Q: What does r2SCAN+SOC give for SrAg5 (space group P6/mmm)?
A: The mean atomic volume is 22 Å^3/atom.
Experimentally, it has a volume of 21.47 Å³/atom (diffraction).

Task: estimate the DFT-HSE06 result for RbSnP (space group R3m).
Answer: mean atomic volume 32 Å^3/atom

Q: What does r2SCAN+D3(BJ) give for Y$_{4}$TeSe$_{3}$At$_{4}$ (space group No. 8)?
A: The mean atomic volume is 36 Å^3/atom.

Task: estimate the DFT-r2SCAN result for CrPdFeNi3 (space group R3m) (remark: not the ground state).
Answer: mean atomic volume 12 Å^3/atom

Task: estimate the PET-OMAD-S+D3(BJ) (machine-learned potential) result for Ba$_{4}$SbICl$_{4}$ (space group No. 8) (+0.5% uniaxial deformation along [010]).
Answer: mean atomic volume 36 Å^3/atom

Q: What does PET-OMAD-S (machine-learned potential) give for lanthanum iron germanide (LaFeGe$_{3}$) (space group No. 107)?
A: The mean atomic volume is 18 Å^3/atom.
When it is measured, the volume is 19.01 Å³/atom (295 K, diffraction).

Task: estimate the Stillinger-Weber (force field) result for cadmium monosulfide (space group No. 160).
Answer: mean atomic volume 25 Å^3/atom
When CdS (F-43m) is measured, the volume is 24.81 Å³/atom (diffraction).

Task: estimate the DFT-HSE06 result for Sn$_{2}$Ge$_{5}$C (space group No. 35) (-0.8% (100) biaxial strain).
Answer: mean atomic volume 22 Å^3/atom

Task: estimate the HSE06+D3 result for sulfurous anhydride (space group No. 1) (remark: doubtful: two programs disagree under rVV10).
Answer: mean atomic volume 20 Å^3/atom
As measured, SO2 (Aea2) has a volume of 18.45 Å³/atom (143 K, diffraction).

Q: What does DFT-r2SCAN give for SrLaSb$_{2}$As$_{2}$ (space group No. 38)?
A: The mean atomic volume is 29 Å^3/atom.

Task: estimate the DFT-r2SCAN result for potassium gallium silicide (KGaSi) (space group No. 187).
Answer: mean atomic volume 27 Å^3/atom

Q: What does PET-OMat-S (machine-learned potential) give for BaSrAl4S4Se4 (space group C222) (at 6 GPa)?
A: The mean atomic volume is 24 Å^3/atom.

Task: estimate the DFT-r2SCAN result for iridium gallium germanide (IrGaGe) (space group No. 216).
Answer: mean atomic volume 17 Å^3/atom

Q: What does DFT-r2SCAN give for RuTiCN (space group No. 166)?
A: The mean atomic volume is 10 Å^3/atom.

Q: What does DFT-PBEsol give for FeLiO$_{6}$Cl (space group No. 149)?
A: The mean atomic volume is 10 Å^3/atom.

Q: What does MACE-MPA-0 (machine-learned potential) give for strontium palladium oxide (SrPd$_{4}$O$_{8}$) (space group No. 166)?
A: The mean atomic volume is 16 Å^3/atom.

Q: What does PET-OMat-S (machine-learned potential) give for AlInZn$_{3}$Se$_{5}$S (space group No. 146)?
A: The mean atomic volume is 25 Å^3/atom.

Q: What does PET-MAD-S 1.6 (machine-learned potential) give for Lu$_{4}$Se$_{5}$S (space group No. 6)?
A: The mean atomic volume is 27 Å^3/atom.

Q: What does vdW-DF-C09 give for Ge$_{8}$SiC (space group No. 44) (-3.6% (001) biaxial strain)?
A: The mean atomic volume is 20 Å^3/atom.

Task: estimate the vdW-DF3-opt1 result for YFBr$_{2}$ (space group No. 194).
Answer: mean atomic volume 23 Å^3/atom

Q: What does DFT (LDA) give for Na2PbHgCl6 (space group R3) (-0.75% uniaxial strain along [1-100])?
A: The mean atomic volume is 24 Å^3/atom.

Task: estimate the GFN1-xTB (tight binding) result for carborundum (space group No. 136) (+0.8% (001) biaxial strain).
Answer: mean atomic volume 12 Å^3/atom
In experiments on unstrained SiC (R3m), the volume is 10.33 Å³/atom (diffraction).

Q: What does DFT-r2SCAN give for barium rhodium oxide (BaRhO$_{2}$) (space group No. 63)?
A: The mean atomic volume is 17 Å^3/atom.

Task: estimate the OFR2 result for nickel gold silicide (Ni$_{2}$AuSi) (space group No. 123).
Answer: mean atomic volume 12 Å^3/atom